Computed values

C5NbTa2W2 (C2/m, #12), +1.5% [001] uniaxial strain; PBEsol; calculated electronic band gap: 0.00 eV
Cd2ZnSSe2 (Cm), +2% biaxial strain in the (100) plane, other dimensions held; HSE06@PBE (remark: doubtful: the k-mesh, or the interpolation on it, may be too coarse); calculated electronic band gap: 1.52 eV
GeO4Ti (Cmmm, #65), cell parameters taken from GeSiO4; HSE06; calculated electronic band gap: 3.26 eV
AlBiO3 (R3m, #160), biaxially strained by +1% in the (0001) plane; HSE06@PBE; calculated electronic band gap: 4.01 eV
Mg2CdZn3Se6 (P3m1), +0.5% biaxial strain in the (11-20) plane; PBE0@PBE; calculated electronic band gap: 2.74 eV
Ga4In (P4/nbm, #125); r2SCAN+rVV10; calculated electronic band gap: 0.00 eV
Hf2N5Ti2Zr (Imm2, #44); revTPSS; calculated electronic band gap: 0.00 eV
α-N4Si3, biaxially strained by +0.5% in the (0001) plane; HSE06@PBE; calculated electronic band gap: 6.00 eV [expt.: unstrained N4Si3 (P31c): optical gap = 5.6 eV (powder, diffuse reflectance edge)]
rutile TiO2 (P42/mnm), +1% biaxial strain in the (001) plane, other dimensions held; GW (G0W0@PBEsol); calculated electronic band gap: 3.18 eV [expt.: unstrained TiO2 (rutile, P42/mnm): band gap = 3.0 eV (bulk)]
ThCr2Si2-type Pd2Sb2Sr, biaxially strained by +1.5% in the (001) plane; PBEsol; calculated electronic band gap: 0.00 eV [expt.: unstrained Pd2Sb2Sr (I4/mmm): band gap = 0 eV (a metal, no gap)]
AlBr2Cl2Cu (Cm, #8); PBE+D2; calculated electronic band gap: 1.56 eV [expt.: AlBr2Cl2Cu (alloy, P-42c): optical gap = 4.39 eV (diffuse reflectance onset)]
Al2GaN3 (P6_3mc, #186); PBEsol; calculated electronic band gap: 3.16 eV [expt.: Al2GaN3 (alloy, P63mc): band gap = 4.87 eV (film, optical transmittance and reflectance)]
AgMgP (Pnma, #62), +3% (001) biaxial strain, out-of-plane dimension fixed; PBE; calculated electronic band gap: 0.00 eV
LiNbO3-type FeGaO3 (R3c, #161); PBEsol (remark: not the ground state; doubtful: the gap is so narrow that the bands may be crossed or inverted); calculated electronic band gap: 0.06 eV [expt.: FeGaO3 (rhombohedral, R3c): band gap = 2.26 eV (film, nanostructure, UV-vis absorption)]
SSe3W2, sheet; PBE; calculated electronic band gap: 1.70 eV
zinc-blende AlP, biaxially strained by -0.8% in the (111) plane; PBE; calculated electronic band gap: 1.57 eV [expt.: unstrained AlP (F-43m): band gap = 2.5 eV (300 K)]